Computed values

Ge2SbAuTe5 in P3m1, +2% biaxial strain in the (0001) plane, other dimensions held by PET-OMat-S (machine-learned potential) → E(ε) − E(0) 6.614 meV atom⁻¹, mean in-plane stress σ∥ (positive = tensile) 1.820 GPa
trigonal AlBIn4N6 in P3m1, under an applied pressure of 16 GPa by GGA-PBEsol → V/N 12.0 Å3/atom
tetragonal FeNi2Pt in P4mm by EAM (force field) → V/N 11.7 Å3/atom
wurtzite zinc(II) sulfide in P63mc by LDA → V/N 18.7 Å3/atom; vs observed: volume 19.81 Å³/atom (diffraction)
orthorhombic N5Sc4Y in Immm, ε_biax = -3% in the (001) plane by GGA-PBE → unit-cell edge length a 3.146 Å, unit-cell parameter b 4.473 Å, unit-cell edge length c 16.51 Å, calculated density 4.845 g/cc, mean distance to the closest neighbouring atom 2.225 Å, shortest center-to-vertex distance in the N coordination polyhedron 2.216 Å
orthorhombic Ge3NiPd5 in Amm2 by GGA-PBEsol → DOS near EF (about ±0.2 eV) 0.231 states/eV per atom
Pt5CoSi2Ge in Pm, +1% biaxial strain in the (001) plane by GGA-PBEsol → unit-cell edge length a 6.379 Å, unit-cell parameter b 3.634 Å, unit-cell edge length c 6.328 Å, calculated density 15.14 g/cc, mean distance to the closest neighbouring atom 2.390 Å, shortest center-to-vertex distance in the Co coordination polyhedron 2.315 Å
tetragonal S2Se2TeZn5 in I-4m2 by PET-MAD-S 1.6 (machine-learned potential) → K0 63 GPa
tetragonal N5TaW4 in I4/m, under an applied pressure of 3 GPa by SevenNet-l3i5 (machine-learned potential) → V/N 10.5 Å3/atom
HfWO5 in Pmm2 by GGA-PBE (remark: doubtful: the gap is so narrow that the bands may be inverted) → conduction-band effective mass 1.23 m0
trigonal CSi3 in P3m1, under an applied pressure of 6 GPa by GFN1-xTB (tight binding) (remark: doubtful: it relaxed to a cell whose proportions differ from the given one's by over 8%) → V/N 15.6 Å3/atom
tetragonal NaO (disodium peroxide) in P42/mmc by GGA-PBEsol → V/N 16.3 Å3/atom; vs observed: NaO (P-62m): volume 12.40 Å³/atom (diffraction)
monoclinic HfZrO4 (hafnium zirconate) in Pc, ε_biax = +2% in the (010) plane by HSE06@PBE → calculated lowest direct bandgap 6.019 eV
tetragonal F6HgPb2 in I4/mmm by GGA-PBEsol → V/N 16.0 Å3/atom
orthorhombic AlB5N6 in Amm2 by HSE06@PBE → calculated lowest direct bandgap 4.465 eV
tetragonal Co3Fe2Pt3 in P4mm by GGA-PBEsol → magnetic moment 1.45 μB per atom
MgCdHf2O6 in R3, +2.25% shear strain between [0001] and [11-20] by GGA-PBEsol → calculated lowest direct bandgap 3.687 eV
In2Al2PBi3 in Pmm2, on the lattice of In2Al2PSb3 by GGA-PBEsol → mean distance to the closest neighbouring atom 2.563 Å, mean Bi-site bond distance (CN = 4) 2.751 Å
Na2Ba6BiSbO12 in R-3 by LDA → harmonic average of the effective mass of holes over crystal directions 2.187 m0
semi-Heusler copper manganese antimonide by GGA-PBE (remark: not the ground state) → V/N 19.1 Å3/atom
hexagonal Co6Ge3Si3Zr in P-6m2, +1.6% [1-100] uniaxial strain by LDA → V/N 12.0 Å3/atom
Ga8Se7S in P3m1, -3.6% biaxial strain in the (0001) plane by HSE06@PBE → calculated lowest direct bandgap 2.496 eV
GaFeO3 in R-3, -4.5% uniaxial strain along [1-100] by PET-OMat-S (machine-learned potential) → V/N 10.1 Å3/atom
monoclinic SiSn in C2/c by MACE-MPA-0 (machine-learned potential) → V/N 27.1 Å3/atom